DFT results

Task: estimate the PET-OMat-S (machine-learned potential) result for neutral Zn(V) in Hf2VZn (P4/mmm) (32-atom cell, chemical potentials of the pure elements).
Answer: formation energy -0.5 eV

Task: estimate the HSE result for the (11-20) surface of MgCd2Zn2Se5 (R3m) (film 6.2 angstroms in thickness).
Answer: theoretical VBM–CBM gap 2.7 eV

Task: estimate the HSE result for the (100) surface of SrB2C2 (P4/mbm) (film 10.8 angstroms in thickness).
Answer: VBM depth below vacuum 4.3 eV

Task: estimate the GGA-PBEsol result for the (010) surface of Au2Ag3 (Fdd2) (film 10.5 angstroms in thickness) (remark: doubtful: the cells may differ in a second way, such as a distortion that only some of them made, so their differences needn't come from the stated change).
Answer: surface energy σ 1.0 J m⁻²

Task: estimate the GGA-PBEsol result for the (111) surface of MnIr3 (Pm-3m) (film 6.5 angstroms in thickness).
Answer: workfunction 5.4 eV

Q: What does r²SCAN50 give for Bi4Se3Te3 (Cm)?
A: The theoretical VBM–CBM gap is 2.1 eV.

Q: What does PET-MAD-S 1.6 (machine-learned potential) give for MgZrRhIn (F-43m) (remark: without LO-TO splitting)?
A: The top zone-centre optical mode is 280 cm^-1.

Q: What does r²SCAN give for Mo(Ti) (6-fold site) in Ti2Ni (Fd-3m) (sublattice concentration 1/16)?
A: The density of states within about 0.4 eV of the Fermi energy is 1.274 states/eV per atom.

Q: What does HSE give for RbMnP (P4/nmm)?
A: The theoretical VBM–CBM gap is 0.0 eV.

In the lab, As2O3 (P21/c) shows a volume of 16.25 Å³/atom (100 K, diffraction).
Task: estimate the rVV10 result for As2O3 (C2).
Answer: volume 17 Å^3/atom

Q: What does HSE give for an ultrathin sheet of Ta2WMo2S10?
A: The workfunction is 6.1 eV.

Q: What does r²SCAN give for Te(P) in TaCo2P2 (P-3m1) (sublattice concentration 1/12)?
A: The substitutional energy is 3.3 eV.

Experiment gives undoped GaSb (zincblende, F-43m) a band gap of 0.81 eV (4 K).
Q: What does DD-RSH-CAM give for Ag(Ga) in gallium antimonide (GaSb) (3.7% Ag-doped)?
A: The theoretical widest band gap in the vicinity of the Fermi level is 0.224 eV and the highest spin magnetic moment among all atomic sites is 0.185 μ_B.

Experiment gives GdNbO4 (C2/c) an optical gap of 4.93 eV (from a fit that allows for excitons, at an unstated temperature, by diffuse reflectance, on a powder).
Task: estimate the HSE result for gadolinium niobate (GdNbO4) (C2/c).
Answer: theoretical widest band gap in the vicinity of the Fermi level 5.058 eV, theoretical gap between the highest occupied and lowest unoccupied levels 5.058 eV and highest spin magnetic moment among all atomic sites 6.843 μ_B

Task: estimate the r²SCAN+rVV10 result for the (100) surface of Sr2MnO3F (P4/nmm) (7.6 Å film) (remark: not the ground state).
Answer: highest spin magnetic moment among all atomic sites 3.311 μ_B

Q: What does GGA-PBEsol give for Y(Sr) in BaSrMnO4 (I4mm) (sublattice concentration 1/4) (remark: doubtful: the moment doesn't fit the electron count, so bands are partly filled on this k-mesh)?
A: The total magnetic moment per cell is 0.778 μ_B and the highest spin magnetic moment among all atomic sites is 2.690 μ_B.